CaZn2Al2Ge2 (space group P-3m1) by DFT-r2SCAN -> shear elastic modulus 45 GPa, elastic modulus 108 GPa
KTaN2 (space group I-42d) by SCAN -> formation energy from the elements -1.10 eV per atom
InBi3 (space group Im-3m) by r²SCAN+rVV10 -> net magnetic moment μ 0.00 μ_B/atom
LiYMgWN4 (space group Pc) by DD-r²SCANH with spin-orbit coupling -> DD-r2SCANH minimum direct gap minus fundamental gap 0.24 eV
MoO(OH) (space group P21/m) by r²SCAN+U -> mass density 5.07 g/cm3, energy relative to the most stable decomposition products -14 meV/atom
AgAlSeS (space group Cc) by DFT-HSE06 -> computed E_g (direct) 2.68 eV, computed fundamental gap including spin–orbit effects 2.66 eV, mass density 4.43 g/cm3, energy relative to the most stable decomposition products 4 meV/atom
Mg9HfV3O14 (space group Pm) by r²SCAN+U -> bulk modulus B 145 GPa
MnNiAs (space group Pnma) by phonons alone in PBEsol, with the spins held in order, at 300 K (remark: relaxed again to a b axis 8% shorter than its try's) -> electron mean free path due to electron-phonon scattering at 300 K 9.9 nm, resistivity due to electron-phonon scattering at 300 K 29.17 micro-ohm cm
LiLu2Mg2AsS4(101) surface (space group C2/m) by DFT-r2SCAN -> surface energy 0.55 J m-2
anatase-type SnO2 by DFT-r2SCAN -> volume 13.6 A^3/atom [observed: SnO2 (P42/mnm): volume = 11.91 Å³/atom (diffraction)]
Cr3TcB8 (space group Pm) by DFT-PBEsol -> computed bandgap 0.00 eV
TaNbN2(10-11) surface (space group P3m1) by DFT-r2SCAN -> surface energy 2.84 J m-2
Sm5Ir3 (space group P4/ncc), (111) surface by DFT-r2SCAN -> surface energy 1.14 J m-2
Pd12O6BrCl11 (space group P21) by DFT-r2SCAN -> volume 20.1 A^3/atom
Zn2SnGeAs4 (space group I-4) by DFT-r2SCAN -> bulk modulus B 66 GPa
Sc4TiTaMo4C10 (space group R3m) by DFT-r2SCAN -> mass density 6.89 g/cm3, energy relative to the most stable decomposition products 10 meV/atom, cohesive energy 6.93 eV per atom, DOS at the Fermi level 0.43 per eV per atom
Ga4Al (space group I4/m) by DFT-r2SCAN -> net magnetic moment μ 0.00 μ_B/atom
Sc2B2Se(10-11) surface (space group P-6m2) by DFT-r2SCAN -> surface energy 1.36 J m-2
TaReB (space group Pmma) by DFT-r2SCAN -> formation energy from the elements -0.63 eV per atom
Lu4Sc9Si2S11(120) surface (space group P-1) by DFT-r2SCAN -> vacuum work function 2.85 eV
t-HfO2 by DFT-PBEsol -> mass density 10.64 g/cm3, energy relative to the most stable decomposition products 45 meV/atom [observed: HfO2 (phase not stated): density = 10.2 g/cm³]
Ba3LaLu2ScO9 (space group I4mm) by Boltzmann equation in the hybrid HSE06 -> off-diagonal share of the phonon thermal conductivity at 300 K calculated with HSE06 22 %, lattice thermal conductivity anisotropy ratio κ_max/κ_min at 300 K (BTE, HSE06) 2.04, lowest directional lattice thermal conductivity at 300 K from the Boltzmann transport equation with HSE06 1.21 W/(m K), mean phonon Γ/ω (HSE06, 300 K) 4.7 %, mean phonon thermal conductivity at 300 K from Boltzmann transport with the HSE06 hybrid functional 2.06 W/(m K)
Ta5As4 (space group I4/m) by r²SCAN+rVV10 -> formation energy from the elements -0.61 eV per atom
La3ThSi8 (space group C222) by DFT-r2SCAN -> volume 21.4 A^3/atom